Simulation summary

1. monoclinic BaMnSO [P21/m]: DFT (PBEsol) Debye temperature from elastic constants 324.9 K
2. monoclinic GaAl3N4 [C2/m]: OFR2 calculated direct band gap 3.563 eV; vs lab value: Al0.75Ga0.25N (alloy, wurtzite, P63mc): band gap 5.25 eV (film, 300 K, deep-UV photoluminescence)
3. cubic Cr6PdPtN2 [Fm-3m], +2.25% shear deformation between [001] and [110]: r2SCAN meta-GGA (remark: doubtful: two programs disagree under PBEsol) net magnetic moment μ 1.18 μ_B/atom
4. Mo [Fddd]: TM density of electronic states g(E) within roughly 0.2 eV on either side of the Fermi level 0.738 states/eV per atom, avg. Fermi velocity vF 4.956 10⁵ m/s
5. rhombohedral SrVF6 [R-3m]: r2SCAN-L net magnetic moment μ 0.12 μ_B/atom
6. cubic perovskite CsMgCl3 [Pm-3m]: DFT (PBEsol) softest optical mode frequency at q = 0 (negative if unstable) 81.12 1/cm, orientationally averaged electronic relative permittivity εr,∞ 3.097, polarization-averaged long-wavelength refractive index 1.760, linear birefringence (e-ray index minus o-ray index) 0.000
7. rhombohedral ZnCd4S2Te3 [R3m]: r2SCAN+D3(BJ) calculated energy gap 0.52 eV
8. cubic ScHfW4 [F-43m]: PET-OMAD-S (machine-learned potential) polycrystalline longitudinal sound velocity 4.556 km/s, isotropic aggregate VS 2.319 km/s, Debye temperature from elastic constants 295.5 K
9. orthorhombic PtNiCu2 [Pmm2]: HSE06 hybrid DFT net magnetic moment μ 0.26 μ_B/atom
10. tetragonal In2SnS [I-42d]: DFT-LDA (remark: without LO-TO splitting) highest optical phonon frequency at Γ 237 1/cm
11. orthorhombic InTe [Pnnm]: HSEsol calculated energy gap 0.00 eV; vs lab value: InTe (I4/mcm): band gap 0.22 eV (polycrystal, optical absorption)
12. triclinic CuBiW2O8 [P1], +1% (001) biaxial strain, out-of-plane dimension fixed: DFT (PBEsol) εs 43.8
13. PdPtBr6 [R-3]: PET-OMat-S (machine-learned potential) bulk modulus K 24 GPa
14. tetragonal Rb2ZnF4 [I4/mmm], same cell size and shape as Rb2CdF4: HSE06+BSE ground-state direct-exciton binding energy 2.342 eV, energy of the first bright exciton 5.566 eV, refractive index at λ = 589 nm from the Bethe–Salpeter equation 1.488
15. rhombohedral Sc3GaO6 [R-3]: r2SCAN meta-GGA highest zone-center phonon frequency of the computed cell 693.3 1/cm
16. orthorhombic Ga3AlPSb3 [Pmm2]: mTASK electron band mass 0.16 m0
17. orthorhombic BaAlGaPo4 [I222]: r2SCAN meta-GGA ΔHf -0.76 eV per atom
18. orthorhombic YGa3N4 [Pmm2]: DD-r2SCANH calculated direct band gap 3.215 eV
19. tetragonal PbCd4Se5 [I-4]: HSE06 hybrid DFT ΔHf -0.68 eV per atom
20. orthorhombic Lu2ScInGaN5 [Imm2]: HSE06 hybrid DFT (remark: doubtful: the cell and its end members may not have kept one structure) formation energy referenced to the Imm2 phases of Sc3InGaN5 and Lu3InGaN5 12.21 meV atom⁻¹
21. orthorhombic CdPtSn2O6 [Cmmm], [001] axis strained uniaxially by +0.75%: TM density of electronic states g(E) within roughly 0.2 eV on either side of the Fermi level 0.076 states/eV per atom, E(ε) − E(0) 0.386 meV atom⁻¹, stress along the uniaxial loading direction (positive for tension) 1.629 GPa
22. hexagonal WMo2Se2Te4 [P-6m2], -4.5% (0001) biaxial strain, out-of-plane dimension fixed: HSE06 hybrid DFT calculated energy gap 0.73 eV
23. monoclinic MgGa2GeN4 [Pm]: r2SCAN meta-GGA direction-averaged hole mass mh (harmonic mean) 1.247 m0
24. trigonal BaLaPd2Ga2 [P-3m1]: r2SCAN+SOC calculated energy gap 0.00 eV